First-principles data

## orthorhombic As2BIn2Sb (space group Imm2, #44)
PET-OMat-S (machine-learned potential) results
remark: without LO-TO splitting
highest zone-center phonon: 563 cm⁻¹

## trigonal As2In6P3Sb (space group P31m, #157), +2% biaxial strain in the (0001) plane
r2SCAN results
remark: without LO-TO splitting
highest zone-center phonon: 299 cm⁻¹

## tetragonal Cu-Co-Pt-Ni compound Cu4CoPtNi2 (space group P4mm, #99)
EAM (force field) results
remark: doubtful: it relaxed to a cell whose proportions differ from the given one's by over 8%; without LO-TO splitting
highest zone-center phonon: 264 cm⁻¹

## trigonal AgAsClIn (space group P3m1, #156), -1% biaxial strain in the (0001) plane
r2SCAN results
remark: without LO-TO splitting
highest zone-center phonon: 240 cm⁻¹

## rhombohedral indium aluminum nitride InAl4N5 (space group R3m, #160)
SevenNet-0 (machine-learned potential) results
remark: without LO-TO splitting
highest zone-center phonon: 783 cm⁻¹

## Al4P2AsSb (space group Pmm2), -2% uniaxial strain along [010]
PBEsol results
remark: without LO-TO splitting
highest zone-center phonon: 409 cm⁻¹

## monoclinic AlGaOS5Sc2 (space group Cm, #8)
MACE-MPA-0 (machine-learned potential) results
remark: without LO-TO splitting
highest zone-center phonon: 532 cm⁻¹

## rhombohedral cesium zirconium tin iodide Cs4ZrSnI12 (space group R-3m, #166)
PET-MAD-S 1.6+D3(BJ) (machine-learned potential) results
remark: without LO-TO splitting
highest zone-center phonon: 202 cm⁻¹

## α-GeTe (space group R3m, #160), +1.6% biaxial strain in the (11-20) plane
LDA results
remark: without LO-TO splitting
highest zone-center phonon: 143 cm⁻¹
lab value: unstrained GeTe (rhombohedral, R3m): highest zone-centre phonon 123 cm⁻¹ (A1 mode, Raman)

## tetragonal CaO4Se (space group I41/a, #88), on the lattice of CaMoO4
PBEsol results
remark: without LO-TO splitting
highest zone-center phonon: 814 cm⁻¹

## wurtzite SeZn (space group P63mc, #186)
PBE results
remark: without LO-TO splitting
highest zone-center phonon: 202 cm⁻¹
lab value: SeZn (zincblende, F-43m): highest zone-centre phonon 207 cm⁻¹ (Raman scattering)

## monoclinic Co2GeNi2Si3 (space group Pm, #6)
SevenNet-l3i5 (machine-learned potential) results
remark: doubtful: it relaxed to a cell whose proportions differ from the given one's by over 8%; without LO-TO splitting
highest zone-center phonon: 406 cm⁻¹

## tetragonal N2Na4OsS (space group P4/mmm, #123)
MACE-MPA-0 (machine-learned potential) results
remark: without LO-TO splitting
highest zone-center phonon: 450 cm⁻¹

## IrMnS4 (space group P21/c)
LDA results
remark: without LO-TO splitting
highest zone-center phonon: 463 cm⁻¹

## hexagonal Ru-Cu compound Ru3Cu (space group P-6m2, #187)
PET-OMat-S (machine-learned potential) results
remark: without LO-TO splitting
highest zone-center phonon: 284 cm⁻¹

## monoclinic Cd4SSeTe2 (space group Pm, #6), -3% biaxial strain in the (001) plane
PET-OMat-S (machine-learned potential) results
remark: without LO-TO splitting
highest zone-center phonon: 253 cm⁻¹

## GeSi3 (space group R3m)
PBEsol results
remark: without LO-TO splitting
highest zone-center phonon: 491 cm⁻¹
lab value: Si0.75Ge0.25 (diamond-type random alloy, Fd-3m): highest zone-centre phonon 502 cm⁻¹ (film, 300 K, Raman scattering)

## monoclinic O4SiSn (space group P21/c, #14), at 2 GPa
PBEsol results
remark: without LO-TO splitting
highest zone-center phonon: 830 cm⁻¹

## MgCdF4 (space group Cmmm), on the lattice of MgZnF4
PBE results
remark: without LO-TO splitting
highest zone-center phonon: 630 cm⁻¹

## hexagonal Ti (space group P6/mmm, #191)
r2SCAN results
remark: without LO-TO splitting
highest zone-center phonon: 235 cm⁻¹

## cubic W-Nb compound WNb (space group Pm-3m, #221)
MACE-MPA-0 (machine-learned potential) results
remark: without LO-TO splitting
highest zone-center phonon: 212 cm⁻¹

## InGaN2 (space group P3m1), at 2 GPa
GFN1-xTB (tight binding) results
remark: without LO-TO splitting
highest zone-center phonon: 481 cm⁻¹

## hexagonal GeHScSr (space group P-6m2, #187)
PBEsol results
remark: without LO-TO splitting
highest zone-center phonon: 801 cm⁻¹

## MoCrO5S (space group Pm), -1.5% biaxial strain in the (001) plane, other dimensions held
PBE+D3(BJ) results
remark: without LO-TO splitting
highest zone-center phonon: 1007 cm⁻¹